First-principles data

crystal	space group	case	theory	result	experiment
In2BiP	I-42d	-	r2SCAN	visible light transmission (VLT) at 10 nm film thickness 31 %; −ε1/ε2 at 633 nm 0.00; reflectance R at λ = 633 nm 44 %; polarization contrast in reflectance at 633 nm 4 points	-
orthorhombic NbAsO4	Pna21, #33	-	r2SCAN	bulk modulus B 66 GPa	-
TbVO4	I41/amd	-	r2SCAN	enthalpy of formation -3.32 eV/atom	-
monoclinic RuAsSe	Pc, #7	carriers: holes, per-atom: 0.1	PBEsol	Tc at a hole doping level of 0.1 per atom 7.2 K; superconducting Tc from an anisotropic calculation at a hole concentration of 0.1 per atom 7.8 K; electron-phonon coupling constant λ at a doping of 0.1 holes per atom 0.71; logarithmic average phonon frequency ω_log at 0.1 holes per atom 18.0 meV	-
orthorhombic ScAlN2	Pna21, #33	-	HSEsol	enthalpy of formation -1.71 eV/atom	-
triclinic K3Ge	P1, #1	-	r2SCAN	shear elastic modulus 2 GPa; modulus of elasticity 5 GPa	-
tetragonal NdZn2GaGe	I4mm, #107	-	r2SCAN	volume per atom 18.9 Å³/atom	-
hexagonal Y5Ge3	P63/mcm, #193	-	r2SCAN	crystal density 5.46 g/cm3; energy above the lowest-energy combination of other phases -41 meV atom⁻¹; energy of cohesion 4.96 eV/atom; density of states at the Fermi level 0.49 per eV per atom	density = 5.4 g/cm³ (hexagonal)
trigonal Rh13Ag3In14	P-3m1, #164	-	r2SCAN	calculated bandgap energy 0.00 eV	-
monoclinic CaNb4O8	Cm, #8	-	G0W0@r2SCAN	G0W0 band narrowing at the Fermi level (r2SCAN starting point) -4 %; width of the occupied bands in r²SCAN-based single-shot GW 1.06 eV; quasiparticle residue ZF at the Fermi surface in G₀W₀ starting from r2SCAN 0.61	-
orthorhombic Y2NiBe2Si	Pmm2, #25	spin-orbit: if heavy	r2SCAN with the coupling to phonons	electronic heat capacity coefficient calculated with r2SCAN, after any correction for spin-orbit interaction 11.75 mJ/(mol K²)	-
trigonal Mg4VO5	P-3m1, #164	-	r2SCAN+U	enthalpy of formation -2.86 eV/atom	-
tetragonal Sr4Sb2Se	I-42d, #122	temperature: 300, bands: hse06, carriers: electrons, doping: 19	phonons at Γ and the response to a field (r2SCAN+rVV10)	static permittivity entered in the AMSET transport calculation 18.2; effective polar optical phonon energy 18 meV	-
CoNi4Zn2Si8	I4/m	-	r2SCAN	crystal density 5.49 g/cm3; energy above the lowest-energy combination of other phases 29 meV atom⁻¹; energy of cohesion 4.59 eV/atom; density of states at the Fermi level 0.29 per eV per atom	-
trigonal In2WO4	P-3m1, #164	-	r2SCAN	volume per atom 19.3 Å³/atom	-
HgCdP4	Pc	(010) surface	r2SCAN	γ_surf 0.70 J/m²	-
trigonal GaS (gallium(II) sulfide)	P-3m1, #164	-	TASK	calculated bandgap energy 2.98 eV	GaS (P63/mmc): band gap = 2.55 eV (derivative of transmittance and reflectance spectra)
hexagonal Sc2SeS	P63/mmc, #194	-	PBEsol	enthalpy of formation -1.92 eV/atom	-
L12 Mg3In	-	-	r2SCAN	shear elastic modulus 24 GPa; modulus of elasticity 60 GPa	-
Cu3VSeS3	Pmn21	-	HSE06	calculated bandgap energy 0.95 eV	-
orthorhombic PdPtSe2	Pmmm, #47	-	r2SCAN+rVV10	calculated bandgap energy 0.00 eV	-
tetragonal LiAl7	P4/mmm, #123	-	r2SCAN	bulk modulus B 80 GPa	-
La3SnO	Pm-3m	-	r2SCAN+rVV10	calculated bandgap energy 0.00 eV	-
RhBe2Al4	Cmcm	-	r2SCAN	magnetic moment per atom 0.00 μB/atom	-
cubic Mg4RhPd	F-43m, #216	-	r2SCAN	bulk modulus B 78 GPa	-
orthorhombic CdZnGa3As3S2	Cmc21, #36	-	HSE06	calculated bandgap energy 1.37 eV	-
rhombohedral LiMgTiWO6	R3, #146	-	r2SCAN+rVV10	current spin polarization P (majority minus minority) 100 %; square root of the Fermi-surface average of v_F² 2.51 10⁵ m/s; lowest Drude plasma frequency in any crystal direction 1.78 eV; ρλ 32.7 10⁻¹⁶ Ω m²; ρ × λ (best axis) 24.9 10⁻¹⁶ Ω m²; resistivity scaling figure of merit ρ0 × λ (worst axis) 38.8 10⁻¹⁶ Ω m²	-
Be4B6O12S	P63mc	-	DD-r2SCANH	calculated bandgap energy 9.06 eV	-
Zr3CuSi3As3	P4/nmm	spin-orbit: if heavy	r2SCAN	ρph(300 K) along the best-conducting direction (r2SCAN, SOC-corrected where applicable) 15.36 uOhm cm; r2SCAN electrical resistivity anisotropy ratio (max/min, including any SOC correction) 12.92; Ziman resistivity ρe-ph at T = 77 K (r²SCAN plus SOC correction, if any) 2.68 uOhm cm; relative increase in electron-phonon resistivity with temperature at 300 K in r²SCAN (spin-orbit correction included, if any) 0.382 % per K; τ_Drude(300 K) 14.3 fs; plasma energy ħω_p (r2SCAN) 3.93 eV	-
orthorhombic CdZnO2	Pmc21, #26	temperature: 300	r2SCAN	phonon thermal conductivity κph in the direction where it is highest, from the Boltzmann equation with r2SCAN at 300 K 13.28 W/m·K; isotopically pure average lattice thermal conductivity at 300 K (r2SCAN, BTE) 11.66 W/m·K; Γ_4ph/Γ_total of heat-carrying phonons at 300 K (r2SCAN, BTE) 13.9 %; phonon mean free path at 50% cumulative lattice thermal conductivity at 300 K (BTE, r2SCAN) 27.9 nm; lattice thermal conductivity along the a axis at 300 K from the Boltzmann transport equation with r2SCAN 13.28 W/m·K; κph(300 K) parallel to b from the Peierls–Boltzmann equation at the r²SCAN level 8.50 W/m·K	-
cubic TbTe (terbium monotelluride)	Fm-3m, #225	-	r2SCAN+rVV10	width of the hyperbolic energy window 0.00 eV; chroma in the L*a*b* color space 37; L* value 60; a* 14; CIELAB yellow-blue coordinate b* 35; lowest of the three principal plasma energies 6.04 eV	-
orthorhombic CrNbO4 (chromium niobate)	Cmm2, #35	-	a learned potential, harmonic, on a structure that the potential relaxed and DFT didn't	minimum optical mode frequency at Γ from a machine-learning force field (MLFF, imaginary modes negative) 139 cm-1; highest Γ-point phonon frequency without LO-TO splitting (machine-learning potential) 836 cm-1; lowest cell-doubling zone-boundary phonon frequency (MLIP, imaginary modes shown as negative) -48 cm-1; most negative phonon frequency (MLIP, 0 if no imaginary modes) -48 cm-1; phonon ω_max (MLIP) 840 cm-1	-